First-principles data

PBEsol gives Al2 Ge1 N4 Zn1 in #6 an E_f of -0.86 eV/atom.
LAK gives AgIn4AuSn4 in C2 a computed band gap of 0.00 eV.
PET-OMAD-S (machine-learned potential) predicts that A15 Nb₃Rh (under uniaxial strain of -1.5% in the [110] direction) has a ΔE vs. the undeformed cell of 2.079 meV per atom and a σ_uniaxial (tensile > 0) of -2.685 GPa.
r2SCAN gives Li2 Na4 Ni1 O4 in #11 a largest local magnetic moment (spin contribution) of 1.630 μB.
As measured, Rb2ZrF6 (P-3m1) has a volume of 17.60 Å³/atom (diffraction). PBE predicts that rubidium hexafluorozirconate in #164 has a V/N of 18.5 Å³ per atom.
r2SCAN gives W7Mo in P-4m2 (+1.5% uniaxial strain along [110]) a N(E) within ~0.2 eV of E_F of 0.309 states/eV per atom, a ΔE vs. the undeformed cell of 3.377 meV per atom and a σ_uniaxial (tensile > 0) of 4.454 GPa.
PBE gives bismuth scandium oxide in #161 (remark: without LO-TO splitting) a highest phonon wavenumber at q = 0 (without LO–TO splitting) of 630 cm⁻¹.
PBEsol gives Nb1 S5 Ta1 in #107 (at 3 GPa) a ΔV/V of -5.586 %.
PBEsol gives Fe1 La2 Mn1 O6 in #148 (under uniaxial strain of +1% in the [0001] direction) (remark: not the ground state) a net magnetic moment μ of 0.10 μB per atom.
PBE predicts that FeMn3Si4 in R3 has a net magnetic moment μ of 0.37 μB per atom.
r2SCAN gives Ba1 P2 Ru2 in #139 (in the BaFe₂P₂ lattice) a N(E) within ~0.2 eV of E_F of 0.385 states/eV per atom.
PBEsol predicts that SnTiO2Se in Pmm2 (at 5 GPa) has a longest Se bond length in the first coordination shell of 2.788 Å and a ΔV/V of -10.55 %.
rev-vdW-DF2 predicts that Cr1 Nb1 Te4 in #10 (in the CrVTe₄ lattice) has a mean distance to the closest neighbouring atom of 2.718 Å and a mean Nb-site bond distance (CN = 6) of 2.789 Å.
PET-OMat-S (machine-learned potential) gives Mg2AuGe in F-43m an E_f of -0.13 eV/atom.
MS2 gives Si6 Ta1 Ti1 V1 in #3 (remark: doubtful: it includes the strain energy of another functional's geometry) an E_f of -0.37 eV/atom.
PBEsol gives Cu3 Se1 Ta1 Te3 in #160 (+1.2% equibiaxial strain in (101̄0)) (remark: doubtful) a mean in-plane stress (negative in compression) of 0.845 GPa.
MACE-MPA-0+D3(BJ) (machine-learned potential) predicts that Mg1 Pb1 S3 Zn1 in #44 (at 2 GPa) has a V/N of 19.3 Å³ per atom.
PBE gives CaNi3Ge7 in R-3c a largest local magnetic moment (spin contribution) of 0.000 μB.
LDA predicts that Ge1 Mo1 Si5 W2 in #8 (-0.75% equibiaxial strain in (001)) (remark: doubtful) has a N(E) within ~0.2 eV of E_F of 0.107 states/eV per atom.
PET-OMat-S (machine-learned potential) predicts that Cr1 In1 O3 in #161 (-1% equibiaxial strain in (112̄0)) has a ΔE vs. the undeformed cell of 1.905 meV per atom and a mean in-plane stress (negative in compression) of -2.642 GPa.
PBE predicts that Cu2 O4 Sn1 Zn1 in #164 (-0.8% equibiaxial strain in (0001)) has a computed band gap of 0.00 eV.
PBE+D3(BJ) predicts that Bi4SSeTe4 in C2/m (at 6 GPa) has a longest S bond length in the first coordination shell of 2.927 Å and a ΔV/V of -10.33 %.
PET-OMat-S (machine-learned potential) predicts that Co1 Ir1 Nb1 Ni1 in #47 has an E_f of -0.34 eV/atom.
r²SCAN+D3(BJ) predicts that gold has a N(E) within ~0.2 eV of E_F of 0.267 states/eV per atom and an avg. Fermi velocity v_F of 14.31 10⁵ m/s.
PBE predicts that Al1 B1 Co3 in #221 (remark: doubtful) has an E_f of -0.27 eV/atom.
PBEsol gives C2 Ca3 Cd2 Hf3 in #115 an E_f of -0.08 eV/atom.
PBEsol gives Cd1 Li1 in #166 a V/N of 18.7 Å³ per atom.
PBE predicts that Ba3Ti2O7 in Fmm2 has a computed E_g^dir of 2.271 eV.
PBEsol predicts that Al3 Sn1 in #139 has a computed band gap of 0.00 eV.
PBEsol predicts that GeSiCSn in R3m (+1% uniaxial strain along [0001]) has a N(E) within ~0.2 eV of E_F of 0.058 states/eV per atom, a ΔE vs. the undeformed cell of 1.152 meV per atom and a σ_uniaxial (tensile > 0) of 2.054 GPa.
Experiment gives SrRuO3 (perovskite) a saturation moment per atom of 0.32 μB (approximate, ground state). WC gives cubic perovskite monostrontium ruthenate a net magnetic moment μ of 0.31 μB per atom.
PBE predicts that ordered Sn₀.₃Ge₀.₄Si₀.₃ in #8 (-0.8% equibiaxial strain in (100)) has a V/N of 25.9 Å³ per atom.